r²SCAN+rVV10 gives In2S3 [#166] an E_f of -0.74 eV per atom. In experiments on In2S3 (I41/amd), the formation enthalpy is -82.8 kcal/mol (Knudsen mass spectrometry).
DFT-r2SCAN predicts that Sc10Pb4C3 [#139] has an E_f of -0.80 eV per atom.
BEEF-vdW gives W11Mo5 [Pm] an E_f of 0.00 eV per atom.
DFT-r2SCAN predicts that Dy2OS2 [Pnma] has an E_f of -2.97 eV per atom.
DFT-r2SCAN predicts that Gd3ZrO [#221] has an E_f of -1.12 eV per atom.
DFT-r2SCAN predicts that BaTe3 [#113] has an E_f of -1.07 eV per atom.
DFT-r2SCAN gives Cu2HgGeSe2S2 [#5] an E_f of -0.34 eV per atom.
DFT-PBEsol predicts that MoSi2-type Zr2Pd [#139] has an E_f of -0.50 eV per atom.
DFT-r2SCAN gives Sc7Rh2Te2 [#44] an E_f of -0.90 eV per atom.
DFT-r2SCAN gives Fe4AlGe [#156] (without spin polarization) an E_f of 0.32 eV per atom.
DFT-r2SCAN gives La3O3Se [#12] an E_f of -3.22 eV per atom.
r²SCAN+rVV10 gives SiC6As2H18Cl4 [#14] an E_f of -0.37 eV per atom.
DFT-r2SCAN predicts that RaNb2O6 [#55] has an E_f of -3.08 eV per atom.
DFT (LDA) gives CaRhBi2 [P4/nmm] an E_f of -0.54 eV per atom.
DFT-r2SCAN gives Ba3Ru2O9 [R-3m] an E_f of -2.02 eV per atom.
DFT-r2SCAN predicts that LaY [#160] has an E_f of 0.00 eV per atom.
DFT-r2SCAN gives Pd6Ag2S [Fm-3m] an E_f of -0.17 eV per atom.
DFT-r2SCAN predicts that In2SiTe6 [#15] has an E_f of -0.20 eV per atom.
DFT-r2SCAN gives HfPtZn2 [#216] an E_f of -0.61 eV per atom.
r²SCAN+rVV10 gives bixbyite La2O3 an E_f of -3.72 eV per atom. When La2O3 (P-3m1) is measured, the formation enthalpy is -1790 kJ/mol, or -3.72 eV/atom (298 K, thermochemical tables).
DFT-r2SCAN gives Sr2Hf3O8 [#12] an E_f of -3.62 eV per atom.
DFT-r2SCAN gives Ba2Bi2O5 [P21/c] an E_f of -2.09 eV per atom.
DFT-r2SCAN predicts that ScMnAl4 [I4/mmm] has an E_f of -0.42 eV per atom.
DFT-r2SCAN predicts that Ac4Pt3Te [Amm2] has an E_f of -1.29 eV per atom.